When AuI3Rb (C2/m) is measured, the band gap is 1.11 eV (distorted double perovskite, monoclinic, powder absorption spectroscopy).
Q: What does PBE0 give for AuI₃Rb (C2/m, no. 12) (on the r2SCAN+rVV10 structure)?
A: The calculated band gap is 1.37 eV.

When Ba2ClCsS4Sn (α, monoclinic) is measured, the band gap is 2.6 eV.
Q: What does HSE06 give for Ba₂ClCsS₄Sn (P2₁/c, no. 14)?
A: The calculated band gap is 3.77 eV.